r²SCAN predicts that the Rh-Cu-Al compound RhCuAl4 in Cmmm (5 GPa) has a longest Al bond length in the first coordination shell of 2.955 Å and a (V − V0)/V0 of -3.830 %.
SevenNet-l3i5 (machine-learned potential) predicts that ordered Ga0.5Al0.5P in Pmc21 (+2.4% [001] uniaxial strain, lateral dimensions fixed) has a strain energy Es of 6.063 meV atom⁻¹ and a longitudinal stress in uniaxial tension (+) or compression (−) of 3.832 GPa.
r²SCAN gives ordered W0.5Mo0.5O3 in P4/mmm an E_form of -2.14 eV atom⁻¹.
GGA-PBE predicts that SnSiO4 in Cc (-1.5% uniaxial strain along [100]) (remark: doubtful) has a directional harmonic mean hole mass ⟨1/mh*⟩⁻¹ of 5.715 m₀.
GGA-PBE predicts that HgZn4Se4Te in Imm2 (biaxially strained by -1.2% in the (001) plane) has a directional harmonic mean hole mass ⟨1/mh*⟩⁻¹ of 0.119 m₀, a strain energy Es of 1.596 meV atom⁻¹ and a ⟨σ∥⟩ (tension positive) of -0.772 GPa.
PBE+D3(BJ) gives the cadmium tin oxide CdSn3O4 in P4mm an atomic volume of 17.6 Å^3/atom.
HSEsol predicts that LaYGa2O6 in R32 (+2% uniaxial strain along [0001]) has a calculated energy band gap of 5.53 eV.
GGA-PBE gives Ta3SbO10 in Pmm2 an electron effective mass m* of 0.60 m₀.
GFN1-xTB (tight binding) gives ordered Ge0.5Si2.5N4 in I-4 (biaxially strained by -0.8% in the (001) plane) a strain energy Es of 1.291 meV atom⁻¹ and a ⟨σ∥⟩ (tension positive) of -2.416 GPa.
PET-MAD-S 1.6 (machine-learned potential) gives hexagonal-diamond germanium (biaxially strained by -2.4% in the (0001) plane) a lowest ω_opt(Γ) (< 0 if imaginary) of 62.58 cm^-1.
RPBE gives MgCo6Ge3Si3 in P-6m2 (3 GPa) a DOS near EF (about ±0.4 eV) of 0.520 states/eV per atom.
GGA-PBE predicts that Au3Ag2In2Bi3 in C2/m has an E_form of 0.04 eV atom⁻¹.
GGA-PBEsol gives calcite-type indium borate a GH of 71.92 GPa, an E_Hill of 188.5 GPa, a second-order elastic constant C11 of 320.2 GPa, a second-order elastic constant C12 of 139.6 GPa and a second-order elastic constant C13 of 114.4 GPa.
revPBE gives C40 tungsten disilicide (remark: doubtful: so small a gap may close between the k-points) a calculated energy band gap of 0.05 eV. In the lab, WSi2 (hexagonal, P6222) shows a band gap of 0.4 eV (film, from temperature dependence of resistivity, resistivity versus temperature).
PET-OMat-S (machine-learned potential) gives Zn6S5Te in P3m1 an atomic volume of 21.6 Å^3/atom.
PBEsol+D3 gives Ga8SnGeO16 in P-1 (-3% biaxial strain in (010), no Poisson relaxation) (remark: doubtful) a directional harmonic mean hole mass ⟨1/mh*⟩⁻¹ of 2.868 m₀.
GGA-PBE predicts that Dy6MnSi2S14 in P3 has a unit-cell edge length a of 9.861 Å and a length of lattice vector c of 5.676 Å.
GGA-PBE predicts that Zn5S2Se2Te in R3m (+2.4% biaxial strain in the (10-10) plane) has a length of lattice vector c of 50.78 Å, a density of 4.674 g/cm³, a ⟨dNN⟩ of 2.445 Å, a shortest S nearest-neighbour distance of 2.374 Å, a longest S bond length in the first coordination shell of 2.467 Å and an out-of-plane strain normal to (10-10) of -1.745 %.
GGA-PBE predicts that C49 titanium disilicide (uniaxial [010] strain of -1%) has an atomic volume of 14.2 Å^3/atom. Experimentally, unstrained TiSi2 (Fddd) has a volume of 14.14 Å³/atom (diffraction).
LDA predicts that the cobalt nickel silicide CoNiSi in F-43m has a DOS near EF (about ±0.2 eV) of 1.338 states/eV per atom, a ⟨vF⟩ of 2.357 10⁵ m/s, a spin polarization near EF of -39.99 % and a maximum local spin moment of 0.499 μ_B.
LDA gives InSbTe3 in C2/m (on the lattice of BiSbTe3) a DOS near EF (about ±0.2 eV) of 0.499 states/eV per atom.
GGA-PBE predicts that the magnesium iron oxide MgFeO2 in Pmmm has a calculated energy band gap of 0.00 eV.
PW91+SOC gives rock-salt silver fluoride (remark: doubtful) a DOS near EF (about ±0.2 eV) of 0.191 states/eV per atom.
PBE+D3(BJ) predicts that the tin platinum sulfide SnPtS4 in P-3m1 has a lowest ω_opt(Γ) (< 0 if imaginary) of 33.26 cm^-1, an average high-frequency dielectric constant of 12.07 and a long-wavelength refractive index n∞ averaged over polarisation directions of 3.475.
GGA-PBEsol predicts that Ga5AlP3As3 in Pmm2 (uniaxial [001] strain of -1%) has an electron effective mass m* of 0.30 m₀.
GGA-PBE predicts that CdZn4S4Te in R3m (-2% biaxial strain in the (0001) plane) has a unit-cell edge length a of 3.939 Å, a length of lattice vector c of 50.20 Å, a density of 4.652 g/cm³, a ⟨dNN⟩ of 2.394 Å, a shortest Zn nearest-neighbour distance of 2.332 Å and a longest Zn bond length in the first coordination shell of 2.654 Å.
MACE-MPA-0 (machine-learned potential) gives Na6CTe in P-6m2 an atomic volume of 25.6 Å^3/atom.
PET-OMat-S (machine-learned potential) predicts that the magnesium manganese oxide MgMnO2 in C2/m has an atomic volume of 10.6 Å^3/atom.
GGA-PBE predicts that a free-standing 2D crystal of InSe (indium monoselenide) (ε = +4% along the shortest lattice translation, zero transverse strain) has an electron affinity (EA) of 4.12 eV.
LDA gives the indium gallium aluminum antimonide In2GaAl3Sb6 in Cm an electron effective mass m* of 0.06 m₀.
HSE06@PBE predicts that SiCO4 in P2 (biaxially strained by -2.4% in the (010) plane) has a calculated lowest direct bandgap of 8.824 eV.
GGA-PBE gives zinc-blende gallium bismuthide in F-43m an atomic volume of 33.4 Å^3/atom.